Computed values

With HSE12, we obtain for the (100) face of Fe2Pd8Au intermetallic in C2/m, No. 12 (13.2 Å thick film) a calculated electronic band gap of 0.00 eV.

Calculations on a neutral cobalt-on-iron antisite (CoFe) (next to 1 Co and 11 Ni) in Fe3CoNi8 intermetallic in Cmmm, No. 65 (simulation box of 24 atoms) with r2SCAN yield a mean outward relaxation of the nearest neighbours around the defect of -0.010 angstrom and a largest atomic shift in the host crystal of 0.014 angstrom.

With BLYP, we obtain for a neutral lanthanum interstitial (La_i) in magnesium lanthanum antimonide (MgLaSb2) in P4/nmm, No. 129 (64-atom simulation cell, with respect to the elemental phases) (remark: doubtful: it includes the strain energy of another functional's geometry) an energy of formation of 3.26 eV.

Calculations on Ge substituting for Ni in BaNiO3 in P63mc (1 in 6) with PBEsol yield a lattice parameter a of 5.607 angstrom, a unit cell dimension c of 4.815 angstrom, a mean dopant-site bond length (CN = 6) of 1.909 angstrom and a ΔV_atom/V_atom of 1.200 %.

Calculations on LaGa3 intermetallic in C2/m, No. 12 with r2SCAN yield a minimum distance between any two atoms of 2.478 angstrom.

With r2SCAN, we obtain for the (010) surface of YMoN3 in P21/m (3.6 Å film) a specific surface energy of 1.10 J/m2.

Calculations on calcium gold germanide (Ca5Au4Ge) in P4/mmm, No. 123 with PBEsol yield a heat of formation of -0.72 eV atom⁻¹.

With rev-vdW-DF2, we obtain for gold replacing platinum (Au_Pt) (site 3 of 5) in VPt12Pd3 intermetallic in P4/mmm, No. 123 (dopant: Au, 8.33%) a DOS within ~0.4 eV of EF of 1.337 states/eV per atom.

Calculations on lead mercury zinc telluride (PbHgZn2Te4) in Pmm2, No. 25 with HISS yield a calculated maximum gap around the Fermi energy of 1.364 eV and a calculated E_LUMO − E_HOMO of 1.364 eV.

With r2SCAN, we obtain for the (110) face of WRhPt intermetallic in I4mm, No. 107 (5.8 Å thick film) a DOS within ~0.2 eV of EF of 0.881 states/eV per atom.

Calculations on Hf4ZrCo5 intermetallic in P4/mmm, No. 123 with r2SCAN+rVV10 (remark: doubtful) yield a DOS within ~0.2 eV of EF of 0.459 states/eV per atom and a near-EF spin polarization of 68.96 %.

With HSE06, we obtain for a neutral gallium vacancy defect (VGa) (next to 5 Au) in YAu3Ga2 intermetallic in P-1, No. 2 (24-atom simulation cell, with respect to the elemental phases) (remark: doubtful: it includes the strain energy of another functional's geometry) an energy of formation of 1.19 eV.

With PBEsol, we obtain for a neutral oxygen interstitial (O_i) in iridium mercury oxide (Ir2HgO6) in P-31m, No. 162 (simulation box of 27 atoms) a DOS within ~0.4 eV of EF of 0.693 states/eV per atom, a near-EF spin polarization of -0.27 %, a total magnetization of the cell of 0.522 Bohr magnetons and a maximum atom-resolved spin moment of 0.131 Bohr magnetons.

With rVV10, we obtain for La4HF3Cl8 in Imm2, No. 44 a calculated electronic band gap of 3.68 eV.

Calculations on a neutral Pt vacancy (site 1 of 4) in Hf2Pt9Sb in P4/mmm (24-atom cell, from the pure elements) with PET-OMAD-S (machine-learned potential) yield an energy of formation of 0.61 eV.

With r2SCAN+rVV10, we obtain for Y2GeCl2 in P-3m1, No. 164 a volume per atom of 26.2 A^3/atom.

Calculations on Ir16Al15Co intermetallic in Fm-3m, No. 225 with HSE06 yield a DOS within ~0.4 eV of EF of 0.109 states/eV per atom, a near-EF spin polarization of 7.34 % and a maximum atom-resolved spin moment of 2.372 Bohr magnetons.

Calculations on a neutral bismuth vacancy defect (VBi) in iron bismuth oxide (FeBiO4) in I41md, No. 109 (simulation box of 36 atoms) with PBEsol yield a DOS within ~0.4 eV of EF of 0.275 states/eV per atom, a near-EF spin polarization of 19.60 %, a total magnetization of the cell of 18.46 Bohr magnetons and a maximum atom-resolved spin moment of 2.664 Bohr magnetons.

With HSE06, we obtain for K2SBr3Cl3 in Fmm2 an average distance between each Br atom and its closest neighbour of 2.470 angstrom.

Calculations on hafnium gallium carbide (Hf10Ga6C) in P-31m, No. 162 with PBEsol yield a frequency of the lowest Γ-point optical mode (negative values denote imaginary frequencies) of 40.05 cm-1.

With M05-2X, we obtain for Al4GaAs2Sb3 in Cm, No. 8 a median optical transition energy of 6.525 eV.

With HSE06, we obtain for the (001) face of Zr8Au intermetallic in I4/mmm, No. 139 (8.4 Å thick film) a DOS within ~0.2 eV of EF of 0.623 states/eV per atom.

Calculations on a neutral Sn interstitial in Zr6PdSn2 in P31m (27-atom cell) with LDA yield a DOS within ~0.4 eV of EF of 0.861 states/eV per atom.

With PBEsol, we obtain for rubidium metaphosphate in P21/c, No. 14 a volume per atom of 16.6 A^3/atom. As measured, it has a volume of 16.50 Å³/atom (diffraction).